Simulation summary

ScZr2Al (P4/mmm); WC (remark: doubtful: it includes the strain energy of another functional's geometry); energy of formation: -0.29 eV per atom
TaMo3 (P-1), Nb substituting for Mo (site 3 of 4), 1 in 24; MACE-MPA-0 (machine-learned potential); substitution energy: 0.04 eV
CaS2C2O6F6 (R-3), atomically thin sheet, 2 layers; optB86b-vdW; ionization potential: 8.14 eV
RuCu3Zn4 (P4/mmm), Ag_Zn center, 1 in 16; rev-vdW-DF2; density of states within about 0.4 eV of the Fermi level: 0.352 states/eV per atom
RuCo2Ni2Al5 (Amm2); PET-OMat-S (machine-learned potential); shear modulus (Hill average): 80.20 GPa; Young's modulus (Hill average): 208.1 GPa; Poisson's ratio (Hill average): 0.297; longitudinal speed of sound in a polycrystal: 6.587 km/s; transverse speed of sound in a polycrystal: 3.538 km/s; elastic Debye temperature: 510.7 K
TaCo3 (I4/mmm); PBEsol+DMFT; largest lasting moment of a d shell in the paramagnet: 0.449 μB; largest instantaneous moment of a d shell: 1.492 μB; mass enhancement of the quasiparticles: 1.688
Ti2Mn2Co2GaAl (P-4m2), Al_Co⁰ center, 32-atom cell; GGA-PBEsol; density of states within about 0.4 eV of the Fermi level: 0.969 states/eV per atom; spin polarisation near the Fermi level: -46.87 %; net spin moment of the cell: 5.706 μB; largest spin moment on one atom: 1.143 μB
Zr4CuAs (P4/mcc), (101) surface, 6.2 Å film; r²SCAN; mean distance to the nearest neighbour: 2.710 Å; distance between the film's outermost nuclei: 4.832 Å; shortest distance between two atoms: 2.623 Å
HfGe2BiO8, (100)-oriented film, about 10 Å thick, with S for the outermost O; GGA-PBEsol; mean distance to the nearest neighbour: 1.870 Å; height between the outermost atoms: 10.84 Å; distance from a replaced site to the nearest atom of the rest of the film: 2.182 Å
Sr2RhAuN (P4/mmm); r²SCAN; volume: 21.9 Å³ per atom
Ag3PS4 (Pmn2_1), C_S center (site 2 of 3), 1 in 16; HSE; computed widest gap near the Fermi level: 1.183 eV; computed gap between filled and empty levels: 0.830 eV [experimental value: undoped Ag3PS4 (Pmn21): band gap = 2.43 eV (powder, diffuse reflectance)]
RhCo6 (I4/mmm), Ni_Co center (site 2 of 3), 1 in 30; r²SCAN; density of states within about 0.4 eV of the Fermi level: 0.852 states/eV per atom; spin polarisation near the Fermi level: -63.57 %; net spin moment of the cell: 57.9 μB; largest spin moment on one atom: 1.951 μB
Sr2ZnO2I2 (C2/m), Al substituting for Zn, 1 in 6; DD-r2SCANH (remark: doubtful); computed widest gap near the Fermi level: 2.629 eV
Ag2HgGeSTe3 (Cm), As_S center, 1 in 4; PET-OMat-S (machine-learned potential); substitution energy: 0.88 eV
Au3Ag (P63/mmc); MS0; volume: 16.8 Å³ per atom
(010) MnTiVS4 surface (Cm), 6.5 Å film; PET-OMat-S (machine-learned potential); surface energy: 0.59 J/m²